First-principles data

dicopper oxide (No. 224), (001) in-plane biaxial strain of +1.5%
functional: PET-OMAD-S+D3(BJ) (machine-learned potential)
remark: without LO-TO splitting
highest optical phonon frequency at Γ: 692 cm^-1
experiment: unstrained Cu2O (cuprite, Pn-3m): highest zone-centre phonon = 605 cm⁻¹ (single crystal, infrared reflectance with Kramers-Kronig transformation)

Mg₄As₂Se (No. 187)
functional: DFT-PBEsol
average volume per atom: 27.1 Å^3/atom

SnGe4Te5 (Cm), -1.2% biaxial strain in the (001) plane
functional: DFT-r2SCAN
remark: doubtful
electron effective mass: 0.21 mₑ

GaAlAs₂ (No. 8), (001) in-plane biaxial strain of +2%
functional: GLLB-SC
calculated smallest valence-to-conduction band gap at the same k-point: 1.284 eV

Zr₂Mn₁₂As₇ (No. 174)
functional: DFT-PBE
ΔHf: -0.34 eV per atom

Ag₃Zn₃Sn₂ (No. 25), applied [010]–[001] shear of +1.12%
functional: DFT-PBE
calculated bandgap energy: 0.00 eV

NaNbSe₂ (No. 194)
functional: PBE0@PBE
calculated smallest valence-to-conduction band gap at the same k-point: 2.341 eV

BaAgFeAs2 (F222)
functional: PET-OMat-S (machine-learned potential)
ΔHf: -0.37 eV per atom

B2 nickel monoaluminide, under biaxial strain of +1.6% in the (111) plane, other dimensions fixed
functional: DFT-PBEsol
density of states N(E) averaged over approximately EF ± 0.2 eV: 0.423 states/eV per atom
mean carrier speed at the Fermi energy: 7.268 10⁵ m/s
elastic strain energy: 7.514 meV per atom
average in-plane stress (tensile positive): 6.341 GPa

CaPbZr₂O₆ (No. 123)
functional: DFT-PBE
remark: doubtful
electron effective mass: 0.71 mₑ

MgCd₂ZnS₄ (No. 6), under biaxial strain of +2.4% in the (001) plane, other dimensions fixed
functional: DFT-PBEsol
calculated smallest valence-to-conduction band gap at the same k-point: 1.466 eV

Ti₂HfCN₂ (No. 12)
functional: DFT-PBEsol
ΔHf: -1.64 eV per atom